crystal  symmetry  case  theory  remark  result  experiment
anatase titanium dioxide  I4_1/amd, #141  -  SevenNet-0 (machine-learned potential)  -  G_VRH 49.00 GPa; Young's modulus E in the Hill approximation 134.6 GPa; elastic tensor component C11 295.4 GPa; elastic tensor component C12 155.0 GPa; elastic tensor component C13 138.9 GPa; elastic tensor component C33 191.6 GPa  TiO2 (rutile, P42/mnm): shear modulus = 112.44 GPa (single crystal, 298 K, Hill average from single-crystal constants, ultrasonic pulse); TiO2 (tetragonal): Young's modulus = 283 GPa
TaMoS2Se2  P3m1, #156  -  PET-OMAD-S (machine-learned potential)  doubtful: it includes the strain energy of another functional's geometry  E_f -0.90 eV atom⁻¹  -
MoSi2-type OsAl2  -  +1.6% biaxial strain in the (001) plane  DFT-PBE  -  V/N 14.4 Å3/atom  -
InP3O9  Cc  +1.6% biaxial strain in the (001) plane  DFT-PBE  -  V/N 14.2 Å3/atom  unstrained InP3O9 (Cc): volume = 13.12 Å³/atom (diffraction)